{"compound": "T′-La2PdO4", "space_group": "#139", "system": "at 4 GPa", "method": "DFT-r2SCAN", "unit-cell parameter a [Å]": 4.038, "c [Å]": 12.38, "crystal density [g/cc]": 7.373, "average nearest-neighbor distance [Å]": 2.219, "shortest La–X distance (X in the first shell) [Å]": 2.368, "longest La bond length in the first coordination shell [Å]": 2.368, "measured": "La2PdO4 (I4/mmm) at ambient pressure: a = 4.055, c = 12.62 Å (diffraction), density 7.177 g/cm³ (powder, X-ray)"}
{"compound": "Ga2 La1 Ni1", "space_group": "#65", "method": "DFT-r2SCAN", "unit-cell parameter a [Å]": 4.230, "b-axis lattice constant [Å]": 17.58, "c [Å]": 4.240, "crystal density [g/cc]": 7.101, "average nearest-neighbor distance [Å]": 2.633, "shortest La–X distance (X in the first shell) [Å]": 3.225}
{"compound": "Ge1 Hf1 N8 Si2 Sn2", "space_group": "#6", "system": "+0.8% biaxial strain in the (001) plane", "method": "DFT (LDA)", "unit-cell parameter a [Å]": 8.223, "b-axis lattice constant [Å]": 3.176, "c [Å]": 8.196, "crystal density [g/cc]": 5.788, "average nearest-neighbor distance [Å]": 1.831, "shortest Ge–X distance (X in the first shell) [Å]": 1.812}
{"compound": "As1 Nb1 O10 Ta2", "space_group": "#6", "system": "at 5 GPa", "method": "DFT-PBE", "unit-cell parameter a [Å]": 3.873, "b-axis lattice constant [Å]": 3.764, "c [Å]": 12.71, "crystal density [g/cc]": 6.182, "average nearest-neighbor distance [Å]": 1.848, "shortest Nb–X distance (X in the first shell) [Å]": 1.801}
{"compound": "Ca3 Ni7 Si4", "space_group": "#58", "method": "DFT-PBE", "unit-cell parameter a [Å]": 8.759, "b-axis lattice constant [Å]": 12.28, "c [Å]": 3.892}
{"compound": "Cu3 Mn1 Ni4", "space_group": "#139", "method": "DFT-PBE", "unit-cell parameter a [Å]": 5.127, "c [Å]": 7.015, "crystal density [g/cc]": 8.650, "average nearest-neighbor distance [Å]": 2.522, "shortest Mn–X distance (X in the first shell) [Å]": 2.522, "longest Mn bond length in the first coordination shell [Å]": 2.564}
{"compound": "σ-dinickel diphosphate", "method": "DFT-PBEsol", "remark": "not the ground state", "unit-cell parameter a [Å]": 4.450, "b-axis lattice constant [Å]": 9.821, "c [Å]": 5.179, "crystal density [g/cc]": 4.308, "average nearest-neighbor distance [Å]": 1.623, "lattice angle β of the conventional cell [°]": 97.15, "measured": "a = 4.475, c = 5.212 Å (diffraction, on the paper's own axes); Ni2P2O7 (β, C2/m): density 4.1698 g/cm³ (single crystal, 853 K, X-ray density, high-temperature Weissenberg X-ray)"}
{"compound": "PtCu3As2", "space_group": "P-4m2", "method": "DFT (LDA)", "unit-cell parameter a [Å]": 3.815, "c [Å]": 5.843, "crystal density [g/cc]": 10.46, "average nearest-neighbor distance [Å]": 2.434, "shortest Cu–X distance (X in the first shell) [Å]": 2.362, "longest Cu bond length in the first coordination shell [Å]": 2.697}
{"compound": "Fe5ZnO8", "space_group": "F-43m", "system": "-0.5% uniaxial strain along [111]", "method": "DFT-PBEsol", "remark": "not the ground state", "unit-cell parameter a [Å]": 8.070, "crystal density [g/cc]": 5.974, "average nearest-neighbor distance [Å]": 1.913, "shortest O–X distance (X in the first shell) [Å]": 1.900, "longest O bond length in the first coordination shell [Å]": 1.938, "average Poisson strain [%]": 0.206}
{"compound": "Cu2SeTe", "space_group": "P-6m2", "system": "-0.8% uniaxial strain along [0001]", "method": "DFT-PBEsol", "unit-cell parameter a [Å]": 4.010, "c [Å]": 5.184, "crystal density [g/cc]": 7.677, "average nearest-neighbor distance [Å]": 2.582, "shortest Te–X distance (X in the first shell) [Å]": 2.673, "longest Te bond length in the first coordination shell [Å]": 2.673}
{"compound": "Ga4 S1 Se3", "space_group": "#156", "method": "PBE+D3(BJ)", "unit-cell parameter a [Å]": 3.740, "c [Å]": 15.76, "crystal density [g/cc]": 4.768, "average nearest-neighbor distance [Å]": 2.445}
{"compound": "K2NiF4-type distrontium stannate", "space_group": "#139", "method": "DFT-PBEsol", "unit-cell parameter a [Å]": 4.054, "c [Å]": 12.55, "crystal density [g/cc]": 5.762, "average nearest-neighbor distance [Å]": 2.138, "shortest Sn–X distance (X in the first shell) [Å]": 2.027, "longest Sn bond length in the first coordination shell [Å]": 2.059, "measured": "a = 4.052, c = 12.58 Å (K2NiF4 type)"}
{"compound": "lanthanum iron oxide", "space_group": "#167", "system": "at 3 GPa", "method": "DFT-PBEsol", "unit-cell parameter a [Å]": 5.409, "c [Å]": 13.02, "crystal density [g/cc]": 7.332, "average nearest-neighbor distance [Å]": 2.024, "mean bond length between the Fe site and its 6 nearest neighbours [Å]": 1.919, "measured": "LaFeO3 (orthorhombic perovskite, Pbnm, Pnma) at ambient pressure: density 6.705 g/cm³ (powder, XRD Rietveld refinement)"}
{"compound": "CoAuAg2", "space_group": "Pmm2", "system": "spins alternating (001) planes", "method": "DFT-PBEsol", "unit-cell parameter a [Å]": 2.737, "b-axis lattice constant [Å]": 4.663, "c [Å]": 4.800, "crystal density [g/cc]": 12.79, "average nearest-neighbor distance [Å]": 2.724}
{"compound": "Ni3In2S2 shandite", "system": "+1.5% uniaxial strain along [0001]", "method": "DFT-PBE", "unit-cell parameter a [Å]": 5.413, "c [Å]": 13.85, "crystal density [g/cc]": 6.661, "average nearest-neighbor distance [Å]": 2.336, "shortest S–X distance (X in the first shell) [Å]": 2.172, "longest S bond length in the first coordination shell [Å]": 2.172, "measured": "unstrained Ni3In2S2 (R-3m): a = 5.371, c = 13.563 Å (293 K, X-ray diffraction)"}
{"compound": "Fe1 Li2 P2 S6", "space_group": "#149", "method": "DFT-PBEsol", "unit-cell parameter a [Å]": 5.943, "c [Å]": 6.481, "crystal density [g/cc]": 2.714, "average nearest-neighbor distance [Å]": 2.187, "shortest Li–X distance (X in the first shell) [Å]": 2.588, "longest Li bond length in the first coordination shell [Å]": 2.644}
{"compound": "Cs6AuCuO2", "space_group": "P-6m2", "method": "DFT-PBEsol", "unit-cell parameter a [Å]": 7.765, "c [Å]": 7.014, "crystal density [g/cc]": 4.942, "average nearest-neighbor distance [Å]": 2.998}
{"compound": "Bi3 N8 V3", "space_group": "#6", "system": "-2.4% uniaxial strain along [100]", "method": "DFT-PBE", "unit-cell parameter a [Å]": 7.661, "b-axis lattice constant [Å]": 3.406, "c [Å]": 9.429, "crystal density [g/cc]": 6.391, "average nearest-neighbor distance [Å]": 1.939, "shortest Bi–X distance (X in the first shell) [Å]": 2.213}
{"compound": "K1 Nb2 O6 Sc1", "space_group": "#123", "method": "DFT-PBE", "unit-cell parameter a [Å]": 4.017, "c [Å]": 7.943, "crystal density [g/cc]": 4.739, "average nearest-neighbor distance [Å]": 2.147}
{"compound": "Bi1 Cu1 F4", "space_group": "#65", "method": "DFT-PBE", "remark": "doubtful", "unit-cell parameter a [Å]": 6.849, "c [Å]": 3.861, "average nearest-neighbor distance [Å]": 2.134}
{"compound": "S4 Sn1 Ti1", "space_group": "#12", "method": "PBE+D3(BJ)", "unit-cell parameter a [Å]": 22.95, "b-axis lattice constant [Å]": 3.524, "c [Å]": 6.248, "crystal density [g/cc]": 4.005, "average nearest-neighbor distance [Å]": 2.467, "lattice angle β of the conventional cell [°]": 104.7}
{"compound": "hexagonal lanthanum tribromide", "space_group": "#176", "method": "DFT-PBE", "unit-cell parameter a [Å]": 8.142, "c [Å]": 4.503, "crystal density [g/cc]": 4.865, "average nearest-neighbor distance [Å]": 3.105, "measured": "a = 7.971, c = 4.522 Å, density 5.07 g/cm³"}
{"compound": "Ba6ZrSnO2", "space_group": "P4/mmm", "method": "DFT (LDA)", "unit-cell parameter a [Å]": 5.339, "c [Å]": 10.80, "crystal density [g/cc]": 5.747, "average nearest-neighbor distance [Å]": 2.891, "shortest Ba–X distance (X in the first shell) [Å]": 2.638, "longest Ba bond length in the first coordination shell [Å]": 2.764}
{"compound": "NbMoN2", "space_group": "P-3m1", "system": "+2% biaxial strain in the (0001) plane", "method": "DFT-r2SCAN", "unit-cell parameter a [Å]": 2.946, "c [Å]": 5.701, "crystal density [g/cc]": 8.406, "average nearest-neighbor distance [Å]": 2.212, "shortest N–X distance (X in the first shell) [Å]": 2.205, "longest N bond length in the first coordination shell [Å]": 2.233}